First-principles data

| Crystal | Symmetry | Case | measured | Method | Remark | Result |
|---|---|---|---|---|---|---|
| Bi5SbWO12 | P1 | - | - | DFT (r2SCAN) | - | volume 15.5 Å³ per atom |
| Ir2CuNi | I-4m2 | - | - | DFT-PBEsol | - | volume 12.5 Å³ per atom |
| InGa3N3As | P3m1 | - | - | DFT (r2SCAN) | without LO-TO splitting | highest zone-center phonon frequency 632 cm⁻¹ |
| lanthanum(III) oxide | R-3 | - | La2O3 (Ia-3): volume = 18.62 Å³/atom (diffraction) | PET-MAD-S 1.6 (machine-learned potential) | - | volume 18.8 Å³ per atom |
| cadmium(II) sulfide | P3_221 | - | CdS (P63mc): formation enthalpy = -144 kJ/mol (298 K) | hybrid DFT (HSE06) | doubtful: it includes the strain energy of another functional's geometry | formation energy -0.65 eV per atom |
| BaIn2Ga2 | I4/mmm | at a pressure of 4 GPa | - | DFT-PBEsol | - | lowest optical phonon at the zone centre (negative if imaginary) 50.86 cm⁻¹ |
| Y2AsBi | P4/nmm | - | - | HISS | - | volume 32.1 Å³ per atom |
| AlGaSe5 | I-4 | at a pressure of 2 GPa | - | DFT (r2SCAN) | - | volume 23.6 Å³ per atom |
| Heusler Co2FeSi | - | +0.75% isotropic strain within the (001) plane | - | PET-OMat-S (machine-learned potential) | - | volume 11.1 Å³ per atom |
| ZnSnAsSb | Cc | - | - | hybrid DFT (HSE06) | - | computed band gap 0.43 eV |
| ZnCd4S2Se3 | R3m | +1% isotropic strain within the (0001) plane | - | hybrid DFT (HSE06) | - | volume 26.7 Å³ per atom |
| In4GaAsSb4 | Imm2 | +1.2% biaxial strain in the (001) plane | - | DFT (LDA) | - | volume 31.6 Å³ per atom |
| La3P2Se | Immm | constrained to the La3P2S lattice | - | hybrid DFT (HSE06) | without LO-TO splitting | highest zone-center phonon frequency 273 cm⁻¹ |
| SnGeSi | P-3m1 | [11-20], [1-100] shear strain component = +3.6% | - | hybrid DFT (HSE06) | - | energy relative to the unstrained cell 4.896 meV/atom; shear stress 1.689 GPa |
| BeHg2ZnS4 | P3m1 | - | - | DFT-PBEsol | - | computed band gap 0.33 eV |
| Ba2NiCd | R3m | - | - | PET-OMat-S (machine-learned potential) | without LO-TO splitting | highest zone-center phonon frequency 144 cm⁻¹ |
| Mg5CdTe3Se3 | Pmm2 | - | - | hybrid DFT (HSE06) | - | computed band gap 0.46 eV |
| LiScCuAl | F-43m | - | - | MACE-MPA-0 (machine-learned potential) | - | formation energy -0.34 eV per atom |
| RbAg2AuS2 | C2/m | -0.8% biaxial strain in the (010) plane | - | DFT (r2SCAN) | - | volume 28.1 Å³ per atom |
| caesium hexafluoroosmate(V) | R-3 | under uniaxial strain of +3% in the [1-100] direction | - | vdW-DF-cx | - | largest spin moment on one atom 2.166 μB |
| SnGe2SiO8 | P2/m | - | - | DFT (r2SCAN) | - | formation energy -2.02 eV per atom |
| ScZn2BiO6 | R3 | - | - | DFT-PBEsol | - | bulk modulus 161 GPa |
| Rb2Ag2ThO4 | C2/m | - | - | MACE-MPA-0 (machine-learned potential) | - | volume 20.4 Å³ per atom |
| KTaO3 | Pm-3m | +1.2% shear strain between [110] and [001] | unstrained KTaO3 (Pm-3m): smallest direct gap = 4.35 eV (single crystal, spectroscopic ellipsometry) | TASK | - | computed smallest direct gap 3.779 eV |